{"formula": "NW", "sg": "Fm-3m", "xc": "DFT (PBE)", "volume per atom [Å³/atom]": 10, "measured": "NW (P-6m2): volume 10.23 Å³/atom (diffraction)"}
{"formula": "SSe5Sn3", "case": "2D form", "xc": "DFT (PBE)", "remark": "doubtful", "electron affinity [eV]": 5.3}
{"formula": "CaAgGe", "sg": "P-62m", "case": "+1.5% biaxial strain in the (0001) plane", "xc": "r2SCAN meta-GGA", "ε_⊥ (normal to the (0001) plane) [%]": -1.291}
{"formula": "Ga2NP", "sg": "P3m1", "case": "at 1.5 GPa", "xc": "DFT-LDA", "remark": "doubtful: the result may have an error that comes from the set-up or the analysis", "mean first-shell distance at the Ga site [Å]": 2.084}
{"formula": "CdCrS2", "sg": "R3m", "case": "on the lattice of CdCrSe2", "xc": "DFT (PBEsol)", "mean nearest-neighbor separation [Å]": 2.510, "mean distance between the sulfur site and the 4 closest atoms [Å]": 2.555}
{"formula": "monoclinic O3W", "sg": "P21/c", "case": "+1% biaxial strain in the (001) plane", "xc": "DFT (PBEsol)", "calculated band-gap energy [eV]": 1.3, "measured": "unstrained O3W (monoclinic, P21/c): band gap 2.8 eV"}
{"formula": "Cd4SSeTe2", "sg": "P-42m", "xc": "Stillinger-Weber (force field)", "lowest zone-center optical phonon frequency (negative if imaginary) [1/cm]": 78.50}
{"formula": "CdSSeZn", "sg": "P3m1", "xc": "Stillinger-Weber (force field)", "c44 [GPa]": 33.81, "ν_H": 0.282, "v_L (polycrystal) [km s⁻¹]": 4.771, "transverse sound velocity v_t of the polycrystalline aggregate [km s⁻¹]": 2.628, "Debye temperature from elastic wave velocities [K]": 304.0}
{"formula": "O5Ta2", "sg": "Cmmm", "case": "+0.8% uniaxial strain along [010]", "xc": "PW91", "volume per atom [Å³/atom]": 14, "measured": "unstrained O5Ta2 (Pmmm): volume 12.73 Å³/atom (diffraction)"}
{"formula": "CdHfO3", "sg": "R3c", "case": "on the lattice of ZnHfO3", "xc": "DFT (PBE)", "calculated band-gap energy [eV]": 2.8}
{"formula": "InSn", "sg": "Fd-3m", "xc": "vdW-DF2", "remark": "doubtful: the k-mesh, or the interpolation on it, may be too coarse", "density of electronic states g(E) within roughly 0.4 eV on either side of the Fermi level [states/eV per atom]": 0.585, "E − E(C2/m ordering) [meV per atom]": 2.658}
{"formula": "C5Ta3Zr2", "sg": "R-3m", "xc": "RPBE", "density of electronic states g(E) within roughly 0.2 eV on either side of the Fermi level [states/eV per atom]": 0.267}
{"formula": "AlN2Sc", "sg": "P3m1", "case": "at 8 GPa", "xc": "DFT (PBEsol)", "calculated min. direct gap [eV]": 3.209}
{"formula": "EuHfO6SnSr", "sg": "F-43m", "xc": "PET-OMat-S (machine-learned potential)", "volume per atom [Å³/atom]": 14}
{"formula": "Au4Cu3PdSn4", "sg": "C2/m", "case": "-0.8% uniaxial strain along [010]", "xc": "PET-OMAD-S (machine-learned potential)", "volume per atom [Å³/atom]": 18}
{"formula": "ScTaGa2", "sg": "Pmn21", "xc": "DFT (PBE)", "density of electronic states g(E) within roughly 0.4 eV on either side of the Fermi level [states/eV per atom]": 0.548}
{"formula": "Ga7AlP8", "sg": "P3m1", "case": "-3% biaxial strain in the (0001) plane, other dimensions held", "xc": "DFT (PBEsol)", "mean nearest-neighbor separation [Å]": 2.302, "smallest first-neighbour distance of phosphorus [Å]": 2.301, "maximum first-shell P–neighbour separation r_max [Å]": 2.345}
{"formula": "HfO8Ta3", "sg": "C2/m", "xc": "DFT (PBEsol)", "formation energy per atom [eV per atom]": -2.9}
{"formula": "Sr2ZrTiO6", "sg": "I4/m", "xc": "DFT (PBEsol)", "remark": "without LO-TO splitting", "highest-frequency Γ mode without LO–TO splitting [1/cm]": 807}
{"formula": "CdO2Zn", "sg": "P3m1", "xc": "HSE06 hybrid DFT", "calculated min. direct gap [eV]": 1.467}
{"formula": "LuTaO4", "sg": "P-4m2", "xc": "DFT (PBE)", "remark": "doubtful: it includes the strain energy of another functional's geometry", "formation energy per atom [eV per atom]": -3.1}
{"formula": "MgO3Zn2", "sg": "P3m1", "case": "-2% biaxial strain in the (0001) plane", "xc": "CHGNet 0.3.0 (machine-learned potential)", "strain energy [meV per atom]": 5.433, "average in-plane stress (tensile positive) [GPa]": -3.567}
{"formula": "α-OPb", "sg": "P4/nmm", "case": "-0.5% biaxial strain in the (001) plane", "xc": "DFT-LDA", "remark": "without LO-TO splitting", "highest-frequency Γ mode without LO–TO splitting [1/cm]": 451}
{"formula": "HfO4Zr", "sg": "I41/a", "case": "+4.5% biaxial strain in the (001) plane", "xc": "DFT (PBEsol)", "strain energy [meV per atom]": 74.08, "average in-plane stress (tensile positive) [GPa]": 22.37}